Simulation summary

| Compound | Symmetry | System | Functional | Remark | Result | measured |
|---|---|---|---|---|---|---|
| LiIr(11-20) | P-6m2, No. 187 | 6.6 Å film | DFT-PBEsol | - | WF 3.64 eV | - |
| Mn8Ru4SiGe3 | P-43m | - | vdW-DF | doubtful | near-Fermi-level density of states (DOS, window half-width ≈ 0.4 eV) 0.500 states/eV per atom; largest on-site spin moment 2.700 μ_B | - |
| 2H-CuAlO2 | P63/mmc | neutral Cu-on-Al antisite, 32-atom cell | DFT-PBEsol | doubtful: the moment doesn't fit the electron count, so bands are partly filled on this k-mesh | total magnetic moment per cell 1.534 μ_B; largest on-site spin moment 0.679 μ_B | - |
| LiRuGa4 | P4/mmm | neutral Ga vacancy, 24-atom cell | DFT (LDA) | - | near-Fermi-level density of states (DOS, window half-width ≈ 0.4 eV) 0.368 states/eV per atom | - |
| Mg2GeSiN4 | P21 | - | DFT (LDA) | - | reciprocal of the direction-averaged inverse hole effective mass 1.459 m_0 | - |
| cubic perovskite SrSiO3 | - | Sb substituting for Si, 1 in 8 | DFT-PBEsol | - | theoretical maximum bandgap in the neighbourhood of the Fermi energy 2.078 eV; theoretical electronic gap between occupied and empty levels 0.000 eV | - |
| NbWSi4 | C2/m, No. 12 | - | DFT-PBE | - | a-axis lattice constant 8.667 angstrom; b-axis length 3.256 angstrom; c-axis lattice parameter 6.517 angstrom | - |
| ordered Ge0.5Si0.5O2 | C222_1, No. 20 | neutral Si-on-Ge antisite, 24-atom cell | HSE06@PBE | - | theoretical maximum bandgap in the neighbourhood of the Fermi energy 6.517 eV; theoretical electronic gap between occupied and empty levels 6.517 eV | - |
| CdHg2Te3(010) | Imm2, No. 44 | 13.8 Å film | SevenNet-0 (machine-learned potential) | - | E_surf 0.07 J/m^2 | - |
| In5N4As(100) | Imm2, No. 44 | 7.3 Å film | DFT-r2SCAN | - | theoretical E_g 0.65 eV | - |
| simple cubic Ge(001) | Pm-3m, No. 221 | 8.1 Å film | RPBE | - | WF 4.12 eV | Ge (diamond, Fd-3m): work function = 4.7 eV ((001) face, UPS) |
| geikielite (MgTiO3) | R-3 | (0001) surface, 4.7 Å film | HSEsol | - | theoretical direct gap E_g,dir 3.820 eV | bulk MgTiO3 (geikielite, R-3): band gap = 3.7 eV |